Computed values

GGA-PBEsol predicts that La4CuAlO8 in C2/m (+2.4% biaxial strain in the (010) plane, other dimensions held) (remark: doubtful) has a conduction-band effective mass of 1.35 m0.
GGA-PBE gives GeSiO4 in I-4 (+2.25% biaxial strain in the (001) plane, other dimensions held) a lowest Γ-point phonon frequency excluding acoustic modes (imaginary reported as negative) of 132.1 cm⁻¹, an average high-frequency dielectric constant of 2.422, an orientationally averaged refractive index in the long-wavelength limit of 1.556 and a birefringence (n_e − n_o) of 0.003.
PET-MAD-S 1.6 (machine-learned potential) predicts that F4GaK in I-4m2 has a ΔH_f of -2.93 eV atom⁻¹.
r²SCAN gives IrMoO5 in Amm2 (-1.2% biaxial strain in the (001) plane) a volume per atom of 12.8 Å³ per atom.
HSE06@PBE predicts that Li2N2Sn in P-3m1 ([0001] axis strained uniaxially by +0.5%) has a computed E_gap of 3.09 eV.
GGA-PBEsol gives MoN3Ta2 in P-6 a mass per unit volume of 12.53 g/cm3, a ⟨d_NN⟩ of 2.061 angstrom, a lattice parameter a of 5.151 angstrom, a unit cell dimension c of 2.882 angstrom and a ⟨d⟩ from the Mo site to its 6 NNs of 2.145 angstrom.
MACE-MPA-0 (machine-learned potential) predicts that GeNiPtSi in Pmn21 (+3% strain along the [010] axis, no transverse cell relaxation) has a strain energy E_s of 8.386 meV per atom and an applied uniaxial stress (σ > 0 for tension) of 5.949 GPa.
HSE predicts that Al3As2InN2 in P3m1 (P3m1 atomic arrangement with 6% mixed pairs) (remark: doubtful: the step to a band edge, which was taken from another method's bands, may not hold here) has a computed E_gap of 0.00 eV.
PET-MAD-S 1.6 (machine-learned potential) predicts that Na2NiO2 in Immm has a volume per atom of 12.2 Å³ per atom. When Na2NiO2 (Cmc21) is measured, the volume is 11.84 Å³/atom (diffraction).
r²SCAN gives GeSiTi2 in Pmmm a N(E) within ~0.2 eV of E_F of 0.520 states/eV per atom and a mean Fermi speed of 4.150 10⁵ m/s.
PBE+D3(BJ) gives NbSSe3Ta in P3m1 (under biaxial strain of +3% in the (0001) plane) (remark: doubtful) a N(E) within ~0.4 eV of E_F of 0.701 states/eV per atom.
HSE03 gives BaO6Sn3Sr2 in C2 ((001) plane strained biaxially by -3.6%, remaining dimensions unchanged) a computed minimum vertical band gap of 0.350 eV.
rSCAN predicts that GeSi14Sn in P-4m2 has a conduction-band effective mass of 0.27 m0.
PBE0 gives BaGe2O7Zr in Imma a computed E_gap of 4.73 eV.
GLLB-SC predicts that MoTe4W in P-6m2 has a computed E_gap of 0.97 eV.
GGA-PBEsol gives MgCd2PAs in P3m1 (+2.4% uniaxial strain along [11-20]) a lattice parameter a of 4.205 angstrom, a unit cell dimension c of 6.774 angstrom, a mass per unit volume of 5.587 g/cm3, a ⟨d_NN⟩ of 2.674 angstrom, a shortest Cd–neighbor distance in the first coordination shell of 2.626 angstrom and a maximum first-shell Cd–neighbour separation r_max of 3.076 angstrom.